formula	space group	system	functional	result	observed
delafossite O2PdRh	-	-3% strain along the [11-20] axis, no transverse cell relaxation	r²SCAN	density of states within about 0.2 eV of the Fermi energy 0.134 states/eV per atom; strain energy Es 8.339 meV per atom; longitudinal stress in uniaxial tension (+) or compression (−) -7.705 GPa	-
PSi	No. 107	at the lattice parameters of GeP	mBEEF	density of states within about 0.2 eV of the Fermi energy 0.198 states/eV per atom; average Fermi velocity 14.64 10⁵ m/s	-
AlNbRh2	No. 123	-	WC+SOC	density of states within about 0.2 eV of the Fermi energy 0.549 states/eV per atom; average Fermi velocity 5.615 10⁵ m/s	-
B4NiW3	No. 8	under +1.8% shear between [100] and [010]	HISS	density of states within about 0.2 eV of the Fermi energy 0.220 states/eV per atom; strain energy Es 2.352 meV per atom; τ 4.223 GPa	-
TiCoAl5	P4/mmm	-	r²SCAN	density of states within about 0.2 eV of the Fermi energy 0.355 states/eV per atom	-
AsCuPd5	No. 123	-	MS-B86bl	density of states within about 0.2 eV of the Fermi energy 0.609 states/eV per atom	-
AlCTaZr	No. 164	-	HSE12	density of states within about 0.2 eV of the Fermi energy 0.243 states/eV per atom	-
LaRuSn	No. 129	-	HSE06	density of states within about 0.2 eV of the Fermi energy 0.816 states/eV per atom; GH 34.00 GPa; isotropic Young's modulus in the Voigt–Reuss–Hill (VRH) scheme 88.16 GPa; elastic tensor component C11 148.9 GPa; elastic tensor component C12 66.49 GPa; elastic tensor component C13 35.14 GPa	-
Ba2NbO6Zr	No. 225	-	HSE06	density of states within about 0.2 eV of the Fermi energy 0.194 states/eV per atom	-
D022 VNi3	I4/mmm	-	LDA	density of states within about 0.2 eV of the Fermi energy 0.642 states/eV per atom; average Fermi velocity 2.816 10⁵ m/s	-
CGe3	No. 115	-	PBEsol	density of states within about 0.2 eV of the Fermi energy 0.109 states/eV per atom; GH 65.71 GPa; isotropic Young's modulus in the Voigt–Reuss–Hill (VRH) scheme 162.2 GPa; elastic tensor component C11 180.4 GPa; elastic tensor component C12 55.21 GPa; elastic tensor component C13 65.50 GPa	-
As2Ba2OZn2	No. 139	-	LDA	density of states within about 0.2 eV of the Fermi energy 0.252 states/eV per atom	-
BaNiZn2	No. 166	-	HSE06	density of states within about 0.2 eV of the Fermi energy 0.499 states/eV per atom; average Fermi velocity 5.899 10⁵ m/s	-
CCdZr3	No. 221	at the lattice parameters of Zr3InC	r²SCAN	density of states within about 0.2 eV of the Fermi energy 0.505 states/eV per atom; direction-averaged Drude plasma frequency 3.718 eV; directionally averaged resistivity–mean free path product 16.26 10⁻¹⁶ Ω m²	-
GaPd2Sc	No. 194	-	r²SCAN	density of states within about 0.2 eV of the Fermi energy 0.611 states/eV per atom	-
AgBaGa3	No. 107	(001) biaxial strain, ε = +0.8%	PBEsol	density of states within about 0.2 eV of the Fermi energy 0.428 states/eV per atom; strain energy Es 0.526 meV per atom; half-trace of the in-plane stress tensor (compression negative) 0.579 GPa	-
GaTiZnZr	No. 119	-	MS1	density of states within about 0.2 eV of the Fermi energy 0.753 states/eV per atom; average Fermi velocity 3.338 10⁵ m/s	-
SbTiZr	No. 129	-	r²SCAN	density of states within about 0.2 eV of the Fermi energy 0.651 states/eV per atom; direction-averaged Drude plasma frequency 3.519 eV; Drude ħω_p (ab-plane component) 3.967 eV; Drude plasma frequency for light polarized along c 2.380 eV; directionally averaged resistivity–mean free path product 16.47 10⁻¹⁶ Ω m²; ρλ figure of merit for basal-plane transport 13.23 10⁻¹⁶ Ω m²	-
Zr2Ir	I4/mmm	-	HSE06	density of states within about 0.2 eV of the Fermi energy 0.374 states/eV per atom; average Fermi velocity 5.695 10⁵ m/s	-
gamma′-AlNi3	No. 221	uniaxial strain ∥ [001]: -1%	HSE06	density of states within about 0.2 eV of the Fermi energy 0.216 states/eV per atom; degree of spin polarisation around EF 18.74 %; largest local spin magnetic moment μ_spin 0.526 Bohr magnetons; strain energy Es 0.411 meV per atom; longitudinal stress in uniaxial tension (+) or compression (−) -1.276 GPa	unstrained AlNi3 (cubic Cu3Au type (L1_2), Pm-3m): ordered moment = 0.075 μB (for Ni, magnetisation)
WSi	P4/nmm	-1% uniaxial strain along [100]	OFR2	density of states within about 0.2 eV of the Fermi energy 0.238 states/eV per atom; average Fermi velocity 4.812 10⁵ m/s; strain energy Es 1.278 meV per atom; longitudinal stress in uniaxial tension (+) or compression (−) -2.970 GPa	-
CaPtTe	No. 109	-	SCAN+rVV10	density of states within about 0.2 eV of the Fermi energy 0.283 states/eV per atom	-
VW	Fd-3m	-0.75% biaxial strain in the (111) plane	optB88-vdW	density of states within about 0.2 eV of the Fermi energy 0.869 states/eV per atom; average Fermi velocity 5.283 10⁵ m/s	-
AsLa2Te	No. 160	-	HSE06	density of states within about 0.2 eV of the Fermi energy 0.557 states/eV per atom; average Fermi velocity 3.729 10⁵ m/s	-